DFT results

compound & space group & system & functional & remark & result & lab value \\
\hline
Se & P3$_1$21 & uniaxial strain ε = -1% along [11$\bar{2}$0] & PBE+D3(BJ) & - & atomic volume 24.3 Å³/atom & unstrained Se (P3221): volume = 27.10 Å³/atom (diffraction) \\
CSi$_3$ & P2$_1$/m & - & LDA & - & DOS within ~0.4 eV of E$_F$ 0.184 states/eV per atom & - \\
rock-salt HfC & Fm-3m & +3% biaxial strain in the (110) plane & PBE & - & DOS within ~0.2 eV of E$_F$ 0.142 states/eV per atom; strain energy per atom 34.33 meV per atom; direction-averaged in-plane stress σ$_{ip}$ (positive for tension) 14.35 GPa & - \\
HfNbVSi6 & P2 & - & SevenNet-l3i5 (machine-learned potential) & - & wavenumber of the lowest-lying optical phonon at the Brillouin zone centre (negative if imaginary) 93.78 1/cm & - \\
ordered Mg$_{0.875}$Zn$_{0.125}$O & P2/m & 3 GPa & PBE & - & atomic volume 9.5 Å³/atom & - \\
Nb$_2$S$_5$ & C2 & - & MACE-MPA-0 (machine-learned potential) & - & wavenumber of the lowest-lying optical phonon at the Brillouin zone centre (negative if imaginary) 35.62 1/cm & - \\
InGaAl2Sb4 & P-4m2 & - & r2SCAN & - & bulk modulus B$_0$ 52 GPa & - \\
Ba$_2$ZrSnO$_6$ & Fm$\bar{3}$m & - & PBE & - & ΔH$_f$ -2.76 eV per atom & - \\
MgZn2O3 & P3m1 & - & PBE & - & calculated energy band gap 1.19 eV & MgZn2O3 (alloy, P63mc): band gap = 3.99 eV (film, optical transmission) \\
MoSSe & P6$_3$mc & uniaxial strain ε = +1.6% along [1$\bar{1}$00] & GFN1-xTB (tight binding) & doubtful: it relaxed to a cell whose proportions differ from the given one's by over 8% & hole effective mass (harmonic mean over directions) 1.296 m0; strain energy per atom 1.860 meV per atom; uniaxial stress (tension positive) 1.927 GPa & - \\
CoNi$_5$O$_6$ & P$\bar{3}$m1 & (0001) biaxial strain, ε = +1.2% & PBEsol & - & atomic volume 8.9 Å³/atom & - \\
PtNi$_3$ & C2/m & ferromagnetic & PBE & - & calculated energy band gap 0.00 eV & - \\
NaMnO$_2$ & P$\bar{1}$ & - & HSE06 & - & largest local magnetic moment (spin contribution) 3.725 μ_B & ordered moment = 2.92 μB (for Mn, neutron powder diffraction) \\
rutile ZnF$_2$ & P4$_2$/mnm & uniaxial strain ε = +3% along [001] & PBE & - & atomic volume 12.2 Å³/atom & unstrained ZnF2 (P42/mnm): volume = 11.56 Å³/atom (293 K, diffraction) \\
ordered Ge$_{0.5}$Si$_{2.5}$N$_4$ & R$\bar{3}$m & (0001) biaxial strain, ε = +1.5% & PBEsol & - & strain energy per atom 8.692 meV per atom; direction-averaged in-plane stress σ$_{ip}$ (positive for tension) 10.78 GPa & - \\
ordered HgS$_{0.8}$Se$_{0.2}$ & R3m & - & PBE & - & ΔH$_f$ -0.13 eV per atom & - \\